Simulation summary

Calculations on Sn2TiO4 in P42/mbc (+1.5% uniaxial strain along [110]) with PET-OMAD-S (machine-learned potential) yield a volume per atom of 15 Å³/atom. With PET-OMat-S (machine-learned potential), we obtain for PbHgSe2 in P4/mmm, No. 123 (remark: without LO-TO splitting) a highest phonon wavenumber at q = 0 (without LO–TO splitting) of 101 cm^-1. Calculations on LaY5Bi6 in C2/m, No. 12 (ε = -2.4% along [100], all other strain components zero) with DFT-r2SCAN yield a nearest-neighbor distance averaged over all atoms of 3.128 Å, a shortest Y–X distance (X in the first shell) of 3.081 Å and a maximum distance from Y to its first-shell neighbors of 3.177 Å. Calculations on SrFe2ZrO6 in P4/mmm, No. 123 with DFT-PBEsol yield a volume per atom of 10 Å³/atom. With PET-OMat-S (machine-learned potential), we obtain for LiMgCu12Al2 in Imm2 (-0.8% biaxial strain in the (010) plane) a volume per atom of 12 Å³/atom. With DFT-PBEsol, we obtain for CaCu2In2S5 in P1, No. 1 a volume per atom of 22 Å³/atom. Calculations on MnAu6Ag2 in C2/m (+2.4% biaxial strain in the (100) plane) with DFT-HSE06 yield a magnetic moment per atom of 0.5 Bohr magnetons per atom. With GLLB-SC, we obtain for Ga7AlTe2Se6 in P3m1, No. 156 (ε = +2% along [1-100], all other strain components zero) a calculated bandgap of 1.3 eV. Calculations on Mg2ZnBN3 in P6_3/mmc, No. 194 (biaxially strained by -0.75% in the (0001) plane) with DFT-HSE06 yield a strain along the (0001) plane normal of 0.312 %. Calculations on CsRbMgCrH6 in P3m1 (spins ferromagnetic) with DFT-PBEsol yield a magnetic moment per atom of 0.2 Bohr magnetons per atom. Calculations on Sr3MnN3 in P6_3/m, No. 176 (biaxially strained by +1% in the (0001) plane) with DFT-r2SCAN yield a N(E) within ~0.4 eV of EF of 0.385 states/eV per atom, a maximum site-projected spin moment of 1.394 μ_B, a strain energy of -0.576 meV per atom and a ⟨σ∥⟩ (tension positive) of 0.786 GPa. With MACE-MPA-0 (machine-learned potential), we obtain for VWAl in P3m1 a C44 of 59.58 GPa, a Poisson's ratio from the Hill-averaged bulk and shear moduli of 0.341, a longitudinal sound velocity vl (polycrystalline) of 5.705 km/s, a vt (polycrystal) of 2.801 km/s and an elastic Debye temperature θD of 382.4 K. Calculations on ordered Fe3Si0.5Ge0.5 in P4/mmm, No. 123 (FM) with DFT-PBEsol yield a magnetic moment per atom of 1.2 Bohr magnetons per atom. With PET-MAD-S 1.6 (machine-learned potential), we obtain for lithium hexafluorogermanate in P321, No. 150 a volume per atom of 10 Å³/atom. In experiments on it, the volume is 10.48 Å³/atom (diffraction). With DFT-HSE06, we obtain for CsGeSbI6 in P-31m, No. 162 a calculated bandgap of 0.7 eV. With DFT-PBEsol, we obtain for MgAl2O4 spinel in Fd-3m (-1% biaxial strain in the (110) plane) a CBM effective mass of 0.38 m_e. Calculations on Zr6IrBiSb in P-62c, No. 190 with PET-OMat-S (machine-learned potential) yield a G_Hill of 47.39 GPa, a Young's modulus (Voigt–Reuss–Hill average) of 124.1 GPa, a maximum phonon frequency at Γ (simulation cell) of 215.0 cm^-1, a relative energy vs. P-6 ordering of 4.757 meV per atom, a Poisson's ratio from the Hill-averaged bulk and shear moduli of 0.309 and a longitudinal sound velocity vl (polycrystalline) of 4.415 km/s. Calculations on PtCdIn in P4/nmm, No. 129 with DFT-PBEsol yield a formation energy from the elements of -0.3 eV/atom. With MACE-MPA-0 (machine-learned potential), we obtain for thallium(I) selenide in P-3m1, No. 164 a volume per atom of 35 Å³/atom. Calculations on C8H12S4 in P-1 (at 4.5 GPa) with HSE06+D3 yield a unit-cell edge length a of 6.137 Å, a unit-cell parameter b of 5.991 Å, a unit-cell parameter c of 6.750 Å, a density ρ of 1.820 g/cm^3, a nearest-neighbor distance averaged over all atoms of 1.245 Å and a shortest C–X distance (X in the first shell) of 1.086 Å. With DFT-HSE06, we obtain for BaLi2GeSSe3 in P1, No. 1 a calculated minimum direct band gap of 2.517 eV and an orientationally averaged effective hole mass (harmonic average) of 0.782 m_e. With r2SCAN+rVV10, we obtain for VMo2TaS8 in P3m1 a calculated bandgap of 0.0 eV. Calculations on W4V3 in R-3m, No. 166 with DFT-r2SCAN yield a N(E) within ~0.2 eV of EF of 0.773 states/eV per atom. With DFT-PBEsol, we obtain for ZrScAg8 in C2/m, No. 12 an avg. NN distance at the Sc site (12 neighbors) of 2.936 Å. Calculations on Li2BaNb2O7 in I4/mmm, No. 139 (lattice parameters set to Li2SrNb2O7 values) with WC yield a calculated minimum direct band gap of 1.880 eV. With DFT-PBEsol, we obtain for Y2Co4Si3P in P4mm (-2% uniaxial strain along [110]) a N(E) within ~0.2 eV of EF of 0.609 states/eV per atom, a spin polarisation in the vicinity of the Fermi level of 11.81 %, a maximum site-projected spin moment of 0.228 μ_B, a strain energy of 4.146 meV per atom and a uniaxial stress σ (positive in tension) of -5.082 GPa. With DFT-PBEsol, we obtain for ZrNbSi2Sb2 in P4mm, No. 99 (lattice parameters set to ZrNbSi2As2 values) a nearest-neighbor distance averaged over all atoms of 2.629 Å and an avg. NN distance at the Sb site (9 neighbors) of 2.915 Å. With DFT-HSE06, we obtain for Zr2TiMg3 in P4/mmm, No. 123 a volume per atom of 21 Å³/atom. With DFT-r2SCAN, we obtain for triclinic silver dimolybdate (biaxially strained by +1% in the (100) plane) a CBM effective mass of 1.98 m_e. With PBEsol+SOC, we obtain for CoZn8 in P-62m a magnetic moment per atom of 0.0 Bohr magnetons per atom. With PET-OMAD-S (machine-learned potential), we obtain for In3Al2As2Sb3 in R3m, No. 160 a G_Hill of 23.16 GPa, a Young's modulus (Voigt–Reuss–Hill average) of 59.70 GPa, a Poisson's ratio from the Hill-averaged bulk and shear moduli of 0.289, an estimated Vickers hardness (empirical correlation) of 3.497 GPa, a longitudinal sound velocity vl (polycrystalline) of 3.906 km/s and a vt (polycrystal) of 2.129 km/s. Calculations on HFeOSe in Pm (-2% biaxial strain in the (010) plane) with DFT-r2SCAN yield a N(E) within ~0.2 eV of EF of 0.196 states/eV per atom, a maximum site-projected spin moment of 3.834 μ_B, a strain energy of 2.806 meV per atom and a ⟨σ∥⟩ (tension positive) of -1.478 GPa.